Computed values

AlGa3N4 (Cm, no. 8) by HSE06 -> theoretical band gap 3.73 eV; vs expt.: AlGa3N4 (alloy, P63mc): band gap 3.95 eV (film, 106 nm, 300 K, spectroscopic ellipsometry)
Ni2PdPt2 (C2/m) by r2SCAN -> quadrupole coupling size (Pd) 33.4 MHz, highest NQR line (Pd) 9.13 MHz
C18Mn13Tb10 (I-43m, no. 217) by r2SCAN -> net moment without 4f moments 5.03 μB per formula unit, magnetisation without 4f moments 0.11 T, spin polarisation at Fermi level percent without 4f moments -7
Ba3Bi2Sb2Zn2 (C2/m, no. 12) by r²SCAN+rVV10 -> absorption of a small sphere in water (400 to 700 nm) 9.3 μm²/μm³, absorption of a small sphere in water (700 to 1350 nm) 1.8 μm²/μm³
La2MgPt3Al4 (P-4m2) by r2SCAN -> formation energy -0.98 eV/atom
TlBrF2 (C2/m) by r²SCAN+rVV10 -> theoretical least direct gap with spin-orbit coupling 1.92 eV
gamma-bismuth pyrostannate by r2SCAN -> electron density of states mass 0.40 m_e, effective density of conduction states at 300 K 6.4e+18 per cm³, distance to the next conduction band 0.76 eV, hole mass 5.2 m_e, hole density of states mass 18 m_e, effective density of valence states at 300 K 1.8e+21 per cm³
CaGePd2Si (P4/nmm, no. 129) by r2SCAN -> nearest neighbours (Pd–Si) 2.39 Å, nearest neighbours (Pd–Ge) 2.56 Å, nearest neighbours (Ca–Pd) 3.17 Å
BaPt4Sn4 (P42/n, no. 86) by r2SCAN -> states at Fermi level with spin-orbit coupling 0.34 per eV per atom
La4NiRh (P21/m) by r2SCAN -> unscreened plasma energy of free electrons 3.11 eV, least unscreened plasma energy over polarisations 2.66 eV, lowest plasmon 10.76 eV, plasmonic quality −ε1/ε2 at 633 nm 0.29, sunlight absorbed by an opaque piece 38 %, daylight through a 10 nm film 27 %
CeNa2PrS4 (P2/m, no. 10) by r2SCAN -> distance to the next valence band of its spin 1.91 eV, distance to the valence top of the other spin 1.96 eV
Bi2MoSbO8 (Cmmm) by r²SCAN+U -> distance to the next valence band of its spin 0.02 eV